Calculated properties

## LiTiPt6 (P4/mmm)
rMS-RPBEl results
DOS within ~0.2 eV of E_F: 0.712 states/eV per atom

## Sn2Se3Te (P3m1)
PET-OMat-S (machine-learned potential) results
remark: doubtful: it includes the strain energy of another functional's geometry
formation energy: -0.1 eV per atom

## V5S4Se6 (P3m1), -2.4% axial strain in the [1-100] direction
rev-vdW-DF2 results
DOS within ~0.4 eV of E_F: 0.653 states/eV per atom
energy difference ΔE with respect to the unstrained lattice: 4.945 meV atom⁻¹
uniaxial stress σ (positive in tension): -3.596 GPa

## CrRh2 (I4/mmm)
hybrid DFT (HSE06) results
stiffness matrix element C13: 181.5 GPa
stiffness matrix element C33: 472.5 GPa
stiffness matrix element C44: 164.7 GPa
Poisson's ratio ν_H in the Hill approximation: 0.281
longitudinal sound velocity v_l (polycrystalline): 6.601 km s⁻¹
v_t (polycrystal): 3.646 km s⁻¹

## tetragonal scheelite BiVO4
TASK results
computed lowest direct band-gap energy E_dir: 2.925 eV

## Sr2GaSe4 (P2_1/c)
TASK results
computed E_g: 1.5 eV

## PF3 (Ama2), -1.5% (100) biaxial strain
PBEsol+D3 results
remark: doubtful
direction-averaged hole mass m_h (harmonic mean): 5.804 m0

## CoWAs2 (P6_3/mmc)
DFT (LDA) results
DOS within ~0.2 eV of E_F: 0.513 states/eV per atom

## MgZrNi2 (P4_2/mmc)
DFT (r2SCAN) results
formation energy: -0.3 eV per atom

## Hf6Zn4CdSi (Cmmm)
DFT (r2SCAN) results
elastic Debye temperature θ_D: 238.3 K

## ZrTi3N2 (Imma)
DFT (PBEsol) results
DOS within ~0.4 eV of E_F: 0.533 states/eV per atom

## RuNi5Si6 (Pmm2)
DFT (PBEsol) results
elastic Debye temperature θ_D: 546.4 K

## Ba4SnH10 (I4/m)
hybrid DFT (HSE06) results
effective mass of electrons: 0.77 m0

## Nb7Co6 μ phase
GAM results
formation energy: 0.0 eV per atom

## Y2MnCuSi4 (Amm2), constrained to the La2MnCuSi4 lattice
MS-B86bl results
net magnetization: 0.3 μB per atom

## Hf2SSe3 (P3m1), -1% (0001) biaxial strain
GW (G₀W₀@PBE) results
computed E_g: 1.0 eV
experiment: unstrained Hf2SSe3 (alloy, P-3m1): band gap 1.35 eV (300 K, optical absorption edge)

## TiWAlC (P-6m2), [1-100] axis strained by +1%, remaining dimensions unchanged
DFT (r2SCAN) results
DOS within ~0.2 eV of E_F: 0.546 states/eV per atom
energy difference ΔE with respect to the unstrained lattice: 1.338 meV atom⁻¹
uniaxial stress σ (positive in tension): 3.342 GPa

## SnPtS4 (P3m1), -2% biaxial strain in the (0001) plane
rev-vdW-DF2 results
perpendicular strain ε_⊥ along the (0001) normal: 2.261 %

## Ta3VC4 (Pm-3m), -0.8% axial strain in the [001] direction
PBEsol+DMFT results
maximum PM-phase persistent d-shell moment: 0.323 μ_B
largest instantaneous d-electron local moment: 1.801 μ_B
ratio of the quasiparticle effective mass to the band mass: 1.196

## Y4LaSb5 (I4/m)
MACE-MPA-0 (machine-learned potential) results
lowest q = 0 optical phonon frequency ν_opt (minus sign if imaginary): 63.09 cm^-1

## Ca2Ir4InGe3 (P-4m2)
PET-OMat-S (machine-learned potential) results
cell volume per atom: 19 Å^3/atom

## CuFeS2 (P-4m2), constrained to the CuAlS2 lattice
WC results
DOS within ~0.2 eV of E_F: 1.077 states/eV per atom
⟨v_F⟩: 1.967 10⁵ m/s
spin polarization around the Fermi energy: -45.00 %
largest atomic spin magnetic moment: 3.323 μ_B
experiment: unstrained CuFeS2 (chalcopyrite, tetragonal, I-42d): ordered moment 3.85 μB (for Fe, powder neutron diffraction)

## LaCr2AlO6 (R3)
HSEsol results
remark: not the ground state; doubtful
effective mass of electrons: 1.39 m0

## Y3RhPd2Ga3 (P-62m)
DFT (r2SCAN) results
DOS within ~0.2 eV of E_F: 0.669 states/eV per atom